Calculated properties

1. Ni₃CuO [Pm3̄m]: WC formation energy per atom -0.16 eV per atom
2. C₁₁H₁₃ClN₂O [P1̄], +1.5% uniaxial strain along [100]: rVV10 average volume per atom 9.5 Å3/atom [measured: unstrained C11H13ClN2O (P-1): volume = 9.93 Å³/atom (296 K, diffraction)]
3. ordered BaMo₀.₅W₀.₅O₃ [Fm3̄m]: MACE-MPA-0 (machine-learned potential) longitudinal sound speed in the polycrystalline material 5.287 km/s, polycrystalline transverse sound velocity 2.602 km/s, θD^el 356.8 K
4. LaMnRuP₂ [C2]: DFT (PBEsol) calculated energy gap 0.00 eV
5. FeNi₆Cu [P4/mmm]: DFT (LDA) lowest zone-center optical phonon frequency (negative if imaginary) 160.6 cm⁻¹
6. ZrCo5 [F-43m]: mBEEF formation energy per atom -0.22 eV per atom
7. Zn₂SiSe₄ [I4̄2d]: MS0 (remark: doubtful: it includes the strain energy of another functional's geometry) formation energy per atom -0.45 eV per atom
8. europium [P6₃/mmc]: HSE12s calculated energy gap 0.00 eV [measured: Eu (phase not stated): band gap = 0 eV (metallic, no gap)]
9. BaAg₂SiS₃Se [Cmm2]: WC average volume per atom 22.9 Å3/atom
10. PbTiAs₂O₈ [C2/m], +3% biaxial strain in the (010) plane: hybrid DFT (HSE06) (remark: doubtful) directional harmonic mean hole mass ⟨1/mh*⟩⁻¹ 2.237 mₑ
11. VNi₇ [Fm3̄m]: PET-OMat-S (machine-learned potential) formation energy per atom -0.08 eV per atom
12. NiAs-type vanadium monosulfide, at 2.5 GPa: hybrid DFT (HSE06) DOS near EF (about ±0.2 eV) 0.556 states/eV per atom, ⟨vF⟩ 5.575 10⁵ m/s
13. stannite Cu2CdSnS4 [I-42m], -1% uniaxial strain along [100]: vdW-DF-cx average volume per atom 21.4 Å3/atom
14. W₃BC₃ [Imm2]: hybrid DFT (HSE06) average volume per atom 9.9 Å3/atom
15. GaB₂As₂Sb [Imm2]: DFT (r2SCAN) maximum first-shell B–neighbour separation r_max 2.301 Å
16. silver thiogallate [R3m]: DFT (PBEsol) E_onset (α = 10 μm⁻¹) 2.222 eV, reflectance at 589 nm 33.12 %, refractive index n (λ = 589 nm) 3.667, Im(ñ) at 589 nm 0.388, refractive index n (λ = 193 nm) 2.275, Im(ñ) at 193 nm 2.213 [measured: AgGaS2 (chalcopyrite, I-42d): refractive index = 2.4 (mid-infrared)]
17. BaB2O3F2 [P31m]: SCAN calculated lowest direct band-gap energy E_dir 8.089 eV
18. SrZrTeO₆ [P312]: PET-OMat-S (machine-learned potential) average volume per atom 15.3 Å3/atom
19. ordered W₀.₇₅Mo₀.₂₅O₃ [I4mm], at 3 GPa: DFT (PBEsol) average volume per atom 13.7 Å3/atom
20. Lu₅Se₄P [I4/mmm]: SevenNet-l3i5 (machine-learned potential) average volume per atom 22.2 Å3/atom
21. C₁₄H₁₄N₄O₄ [P1̄], at 2 GPa: rVV10 (remark: without LO-TO splitting) highest Γ-point phonon frequency 3160 cm⁻¹
22. ordered In₀.₅Ga₀.₅Se [P4/mmm]: rSCAN DOS near EF (about ±0.4 eV) 0.360 states/eV per atom
23. C₅H₃Cl₂HgI₂As [C2/c]: DFT (LDA) (remark: doubtful) CBM effective mass 1.11 mₑ
24. ordered Mg₀.₅Cd₀.₅S₀.₅Se₀.₂₅Te₀.₂₅ [Amm2]: PET-OMat-S (machine-learned potential) formation energy per atom -0.89 eV per atom
25. Cs4HClBr2 [P2/m]: DD-RSH-CAM calculated lowest direct band-gap energy E_dir 6.109 eV
26. CaFeSb₂O₆ [R3]: hybrid DFT (HSE06) (remark: doubtful: the cell isn't fully relaxed) largest local magnetic moment (spin contribution) 3.679 μB
27. Os₅Ir [Amm2]: PET-OMat-S (machine-learned potential) modulus of rigidity (Hill average) 226.2 GPa, E_Hill 564.5 GPa, Poisson's ratio (Voigt–Reuss–Hill average) 0.248, longitudinal sound speed in the polycrystalline material 5.536 km/s, polycrystalline transverse sound velocity 3.205 km/s, θD^el 435.6 K
28. NiAl₄ [I4/m], +2.4% biaxial strain in the (001) plane: DFT (r2SCAN) strain perpendicular to the (001) plane -2.404 %
29. Bi₇SbS₁₂ [Pm]: r²SCAN+rVV10 calculated lowest direct band-gap energy E_dir 1.580 eV
30. Sr₂Cu₂O₅ [Pbam], +1.2% uniaxial strain along [100]: DFT (r2SCAN) average volume per atom 12.3 Å3/atom
31. scheelite calcium tungsten oxide, +3% biaxial strain in the (100) plane, other dimensions held: DFT (r2SCAN) directional harmonic mean hole mass ⟨1/mh*⟩⁻¹ 2.304 mₑ, energy relative to the unstrained structure 11.77 meV per atom, direction-averaged in-plane stress σip (positive for tension) 4.939 GPa
32. Bi₃InS₆ [R3m], at 1.5 GPa: rev-vdW-DF2 calculated energy gap 0.60 eV